First-principles data

In experiments on HfTaC2 (alloy, Fm-3m), the Young's modulus is 559.3 GPa. With r2SCAN, we obtain for HfTaC2 [Fd-3m, cubic] a shear modulus μ of 221 GPa and a Young's modulus of 530 GPa. Calculations on Fe11Co7Al2 [P-4m2, tetragonal] with r2SCAN yield a shear modulus μ of 108 GPa and a Young's modulus of 274 GPa. Calculations on CaSb [P6_3/mmc, hexagonal] with r2SCAN yield a shear modulus μ of 23.4 GPa and a Young's modulus of 58.3 GPa. Calculations on ZrTi3Re4 [Im-3m] with PBEsol yield a shear modulus μ of 87 GPa and a Young's modulus of 231 GPa.